compound; space group; case; experimental value; theory; result
B1 lanthanum phosphide; -; biaxial ε_∥ = +1.5%, (001) plane; unstrained LaP (Fm-3m): volume 27.34 Å³/atom (diffraction); PBEsol; cell volume per atom 27 Å3/atom
Hg2Mg2Se3Te; Pm, No. 6; keeping the Cd2Hg2Se3Te lattice; -; HSEsol; theoretical band gap 0.8 eV
Al3Ga4InSb8; R3m, No. 160; P = 4 GPa; -; PBEsol; theoretical direct band gap 0.182 eV
lead(II) oxide; P63/mmc, No. 194; -; PbO (phase not stated): formation enthalpy -217.86 kJ/mol, or -1.129 eV/atom (298 K); PBE+D3(BJ); formation energy -0.9 eV atom⁻¹